PBE run on Ta₇TiC₈ (tantalum titanium carbide) (Pmmm, no. 47), +1.6% biaxial strain in the (001) plane, other dimensions held finished: N(E) within ~0.4 eV of E_F = 0.324 states/eV per atom, strain energy E_s = 12.91 meV/atom, average in-plane stress (tensile positive) = 11.46 GPa
PBEsol run on ordered Ga₀.₆Al₀.₄Sb (R3m, no. 160) finished: ΔH_f = -0.12 eV per atom
PET-MAD-S 1.6 (machine-learned potential) run on In₂Ga₃NAs₄ (R3m, no. 160) finished: G_H = 36.99 GPa, Young's modulus (Voigt–Reuss–Hill average) = 94.07 GPa, elastic tensor component C11 = 122.9 GPa, elastic tensor component C12 = 42.28 GPa, elastic tensor component C13 = 35.53 GPa, elastic tensor component C33 = 146.4 GPa
PBE+D3(BJ) run on RbSn₂PCl₆ (P4/mmm, no. 123) finished: calculated band gap = 0.00 eV
PBEsol run on W₄GaS₈ (tungsten gallium sulfide) (F4̄3m, no. 216) (remark: doubtful: the average over energy may be far from the value at the Fermi level itself, and can even change the other way) finished: N(E) within ~0.4 eV of E_F = 0.374 states/eV per atom
LAK run on MoB₂ (molybdenum boride) (P6₃/mmc, no. 194), +2.25% uniaxial strain along [1-100] finished: N(E) within ~0.4 eV of E_F = 0.268 states/eV per atom
PBEsol run on Li₃Ag₂ intermetallic (P4/mmm, no. 123) finished: ΔH_f = -0.16 eV per atom
PBE run on layered perovskite Li₂SrTa₂O₇ (I4/mmm, no. 139), +1.2% biaxial strain in the (001) plane finished: lattice constant a = 4.022 Å, unit cell dimension c = 18.24 Å, ρ = 6.477 g/cm3, average nearest-neighbor distance = 2.056 Å, shortest Li–neighbor distance in the first coordination shell = 2.094 Å, longest Li–neighbour distance in the first coordination sphere = 2.094 Å; vs measured: unstrained Li2SrTa2O7 (I4/mmm): a = 3.95, c = 18.2 Å (diffraction)
PBE run on MnS (manganese sulfide) (R3̄m, no. 166), -1.5% biaxial strain in the (0001) plane finished: volume = 16.6 Å³/atom; vs measured: unstrained MnS (F-43m): volume = 21.95 Å³/atom (diffraction)
PBEsol run on Li2TaSbO6 (R3), +2.4% biaxial strain in the (11-20) plane finished: volume = 10.8 Å³/atom
rigid-ion Morse (force field) run on MgZn2O3 (P3m1), at 16 GPa finished: volume = 10.8 Å³/atom
HSE06 run on AlTaO₄ (aluminum tantalum oxide) (P4̄m2, no. 115) finished: calculated E_g (direct) = 4.551 eV
PBEsol run on ordered Cs₀.₅Na₀.₅PbBr₃ (P4/mmm, no. 123) (remark: without LO-TO splitting) finished: highest optical phonon frequency at Γ = 163 cm^-1
PBEsol run on FeCoNi2 (R3m), at 3 GPa finished: lattice constant a = 3.920 Å, unit cell dimension c = 19.15 Å, ρ = 9.076 g/cm3, average nearest-neighbor distance = 2.352 Å, shortest Co–neighbor distance in the first coordination shell = 2.295 Å, longest Co–neighbour distance in the first coordination sphere = 2.790 Å
LDA run on TiNb2Mo5 (Cm), -2.4% biaxial strain in the (001) plane, other dimensions held finished: N(E) within ~0.2 eV of E_F = 0.621 states/eV per atom
PBEsol run on ordered Mg₀.₅Zn₀.₅O (P3m1, no. 156), P3m1 order with 50% unlike pairs finished: energy measured from that of the P3m1 ordering with an unlike-pair fraction of 17% = -5.354 meV/atom
r2SCAN+rVV10 run on Be₃HgO₄ (beryllium mercury oxide) (I4̄2m, no. 121) (remark: doubtful) finished: m_h* (harmonic average over directions) = 1.883 m_0
LDA run on H4NF (P63mc), -0.5% biaxial strain in the (0001) plane finished: volume = 9.5 Å³/atom; vs measured: unstrained H4NF (P63mc): volume = 10.17 Å³/atom (diffraction)
PBE run on orthorhombic CaH₂, -0.8% biaxial strain in the (010) plane (remark: without LO-TO splitting) finished: highest optical phonon frequency at Γ = 1132 cm^-1
PET-MAD-S 1.6 (machine-learned potential) run on ordered Ga₀.₅Al₀.₅As₀.₅Sb₀.₅ (P3m1, no. 156), -1% biaxial strain in the (0001) plane finished: volume = 25.7 Å³/atom
GFN1-xTB (tight binding) run on SiC₃ (P4̄m2, no. 115) finished: volume = 8.2 Å³/atom
PBEsol run on BaSnS2 (R-3m) finished: ρ = 4.723 g/cm3, average nearest-neighbor distance = 3.006 Å, lattice constant a = 4.304 Å, unit cell dimension c = 21.05 Å, avg. NN distance at the Ba site (6 neighbors) = 3.119 Å; vs measured: BaSnS2 (orthorhombic): density = 4.612 g/cm³ (calculated from X-ray cell)
PBEsol run on VAlO₃ (vanadium aluminum oxide) (R32, no. 155) finished: spin polarisation near the Fermi level = 99.99 %, maximum atom-resolved spin moment = 1.824 μB
PBE run on C54 TiSi2 (Fddd), -1.6% biaxial strain in the (010) plane finished: longest Ti–neighbour distance in the first coordination sphere = 2.790 Å, strain along the (010) plane normal = 0.268 %
vdW-DF-cx run on ScVI₆ (scandium vanadium iodide) (P3̄1m, no. 162) finished: N(E) within ~0.2 eV of E_F = 0.761 states/eV per atom, spin polarisation near the Fermi level = 99.61 %, maximum atom-resolved spin moment = 1.978 μB
MS2 run on PdAu2InSn (P3m1), on the lattice of CoAu2InSn finished: N(E) within ~0.2 eV of E_F = 0.321 states/eV per atom
r2SCAN run on ZrGeO₄ (Pmn2₁, no. 31), +3% biaxial strain in the (100) plane, other dimensions held finished: m_h* (harmonic average over directions) = 1.985 m_0, average in-plane stress (tensile positive) = 12.33 GPa
r2SCAN run on ThCr₂B₆ (thorium chromium boride) (Immm, no. 71), -2% uniaxial strain along [001] finished: N(E) within ~0.2 eV of E_F = 0.317 states/eV per atom, strain energy E_s = 6.362 meV/atom, uniaxial stress σ (positive in tension) = -10.89 GPa
LDA run on ordered Rb₀.₅Na₀.₅MgF₃ (P4/mmm, no. 123) (remark: doubtful) finished: m_h* (harmonic average over directions) = 3.328 m_0
PBEsol run on ordered Hf₀.₅Zr₀.₅N (P4/mmm, no. 123), +2% biaxial strain in the (100) plane finished: volume = 11.9 Å³/atom
PBEsol run on Ag₃Bi intermetallic (Pmm2, no. 25) (remark: without LO-TO splitting) finished: highest optical phonon frequency at Γ = 143 cm^-1
PET-OMat-S (machine-learned potential) run on Mn3Sn (P63/mmc) finished: ΔH_f = 0.09 eV per atom